Computed values

formula, symmetry, system, functional, average volume per atom [Å3/atom], expt.
KNa2BN2, No. 139, -, PET-OMAD-S (machine-learned potential), 15, -
AgNa2BiBr6, No. 146, -, DFT (PBEsol), 30, -
AuSb2, No. 58, -, DFT (PBEsol), 26, AuSb2 (Fm-3m): volume = 24.57 Å³/atom (diffraction)
CoPtCu10, No. 12, at 3 GPa, DFT (PBEsol), 11, -
MgHfN2, No. 166, -, DFT (PBEsol), 11, -
Zr2Ni2Sn, Cmmm, +0.75% biaxial strain in the (010) plane, r2SCAN+SOC, 18, unstrained Zr2Ni2Sn (P4/mbm): volume = 17.05 Å³/atom (diffraction)
Ag2InGaTe4, No. 82, at 8 GPa, r2SCANh, 28, -
KTl3F4, Pm, -, MS0, 21, -